Q: What does r²SCAN give for SrNiIn3 (No. 42) (remark: doubtful)?
A: The density of states within about 0.4 eV of the Fermi level is 0.503 states/eV per atom.

Q: What does GGA-PBEsol give for SrAg2Ge2 (No. 139)?
A: The resistivity at 300 K is 11.9 μΩ cm.

Q: What does r²SCAN give for AgBC4P3N (R3m) (remark: doubtful)?
A: The electron effective mass is 1.92 m_e.

Q: What does LDA give for Pt3NbSe2Te6 (No. 156)?
A: The volume is 23.2 Å³/atom.

Q: What does PET-MAD-S 1.6 (machine-learned potential) give for RbTl2NbSe4 (I-42m)?
A: The formation energy is -0.94 eV/atom.

Task: estimate the MACE-MPA-0 (machine-learned potential) result for Hf2InN (No. 166).
Answer: lowest optical phonon at the zone centre (negative if imaginary) 78.27 cm⁻¹

Q: What does r²SCAN give for Cs4Pt2S2TeSe (No. 8)?
A: The volume is 32.5 Å³/atom.

Task: estimate the vdW-DF3-opt1 result for Ga4BSb5 (No. 82).
Answer: formation energy -0.01 eV/atom

Task: estimate the r²SCAN result for Ag2InGaSe4 (I-42m) (remark: without LO-TO splitting).
Answer: highest zone-center phonon 249 cm-1

Task: estimate the HSE06 result for SrYPtGa (No. 38) (remark: without LO-TO splitting).
Answer: highest zone-center phonon 169 cm-1

Q: What does GGA-PBEsol give for InGa2AlN2P2 (No. 6)?
A: The lowest optical phonon at the zone centre (negative if imaginary) is 67.78 cm⁻¹.

Q: What does vdW-DF2 give for YSc2GaC (No. 123) (remark: doubtful: it includes the strain energy of another functional's geometry)?
A: The formation energy is -0.61 eV/atom.

Q: What does r²SCAN give for Hg8SeTe7 (No. 156)?
A: The volume is 34.8 Å³/atom.

Task: estimate the MACE-MPA-0 (machine-learned potential) result for Sc3SiO (No. 127).
Answer: shear modulus (Hill average) 53.96 GPa, Young's modulus (Hill average) 138.2 GPa, elastic constant C11 172.7 GPa, elastic constant C12 54.72 GPa, elastic constant C13 78.73 GPa and elastic constant C33 179.7 GPa

Q: What does MACE-MPA-0 (machine-learned potential) give for Zn2SnSiAs4 (I-42m) (at 1.5 GPa)?
A: The lowest optical phonon at the zone centre (negative if imaginary) is 71.00 cm⁻¹.

Task: estimate the PET-MAD-S 1.6 (machine-learned potential) result for CdZn4S4Te (No. 160).
Answer: elastic constant C44 22.77 GPa, Poisson's ratio (Hill average) 0.315, longitudinal speed of sound in a polycrystal 4.618 km/s, transverse speed of sound in a polycrystal 2.398 km/s and elastic Debye temperature 283.5 K

Q: What does r²SCAN give for LaRhP (No. 109) (-2.4% uniaxial strain along [110], other dimensions held)?
A: The density of states within about 0.2 eV of the Fermi level is 0.503 states/eV per atom, the energy relative to the unstrained cell is 6.687 meV/atom and the uniaxial stress, positive in tension is -4.529 GPa.

Q: What does rev-vdW-DF2 give for tetradymite (Bi2Te2S) (No. 166)?
A: The lowest optical phonon at the zone centre (negative if imaginary) is 39.00 cm⁻¹.

Q: What does M06-SX give for ZrPt2S2Te4 (No. 156) (at 0.5 GPa)?
A: The computed band gap is 0.00 eV.

Q: What does GGA-PBEsol give for Mg2Hg2SeTe3 (No. 156)?
A: The elastic constant C44 is 9.73 GPa, the Poisson's ratio (Hill average) is 0.367, the longitudinal speed of sound in a polycrystal is 3.096 km/s, the transverse speed of sound in a polycrystal is 1.420 km/s and the elastic Debye temperature is 149.3 K.

Q: What does PBEsol0 give for GaAl2P2Sb (No. 44)?
A: The computed smallest direct gap is 2.062 eV.

Task: estimate the GGA-PBEsol result for CrCu2ScN (No. 123) (remark: doubtful: a reported test of magnetic order or of stability may not show what is said of it).
Answer: largest spin moment on one atom 0.937 μB

Experimentally, In2O3 (cubic bixbyite, Ia-3) has a band gap of 2.7 eV (single crystal, photoemission).
Task: estimate the GGA-PBEsol result for indium(III) oxide (In2O3) (No. 12).
Answer: computed band gap 0.89 eV

Q: What does MS0 give for Hg2SiGePAs3 (P1) (remark: doubtful: it includes the strain energy of another functional's geometry)?
A: The formation energy is -0.03 eV/atom.

Task: estimate the BEEF-vdW result for NbAl (No. 8).
Answer: volume 16.9 Å³/atom

Q: What does rev-vdW-DF2 give for Ga4AlAsSb4 (No. 160)?
A: The density of states within about 0.2 eV of the Fermi level is 0.035 states/eV per atom.

Q: What does M06-SX give for CdGa4Bi4Te (No. 160)?
A: The computed band gap is 0.00 eV.

Q: What does r²SCAN give for SrGa2S4 (I422)?
A: The electron effective mass is 0.43 m_e.

Task: estimate the GGA-PBEsol result for CdY2PbO6 (No. 146).
Answer: electron effective mass 0.44 m_e

Q: What does HSE06 give for W2V2CN3 (No. 65) (remark: without LO-TO splitting)?
A: The highest zone-center phonon is 801 cm-1.

Experiment gives ZnWO4 (wolframite, monoclinic, P2/c) a highest zone-centre phonon of 908 cm⁻¹ (powder, 300 K, Raman scattering).
Task: estimate the GGA-PBEsol result for zinc tungstate (ZnWO4) (No. 88) (remark: doubtful: it relaxed to a cell whose proportions differ from the given one's by over 8%; without LO-TO splitting).
Answer: highest zone-center phonon 872 cm-1

Q: What does GGA-PBEsol give for Hg6Se2Te3S (C2) (remark: without LO-TO splitting)?
A: The highest zone-center phonon is 270 cm-1.